Calculated properties

optB88-vdW predicts that BaCa2Zn2CdSn (R3m) has a volume of 28.5 Å³/atom.

TPSS gives Bi2RuTiO6 (C2/m) a volume of 12.6 Å³/atom.

rev-vdW-DF2 gives In2AlGa3Se6 (P1) (P1 order) a volume of 26.5 Å³/atom.

Experimentally, unstrained LaNiO3 (R-3c) has a volume of 11.25 Å³/atom (diffraction). HSE06 gives LaNiO3 (R-3c) (+1.5% isotropic strain within the (0001) plane) a volume of 11.2 Å³/atom.

PET-OMAD-S (machine-learned potential) predicts that PbZnSSe (R3m) has a volume of 27.0 Å³/atom.

r²SCAN+rVV10 predicts that tin dibromide (Pnma) (+1.5% uniaxial deformation along [001]) has a volume of 31.4 Å³/atom.

r2SCAN predicts that LuPtSi (I41md) has a volume of 19.2 Å³/atom.

PBEsol gives FeAlGe (P42/mmc) a volume of 14.3 Å³/atom.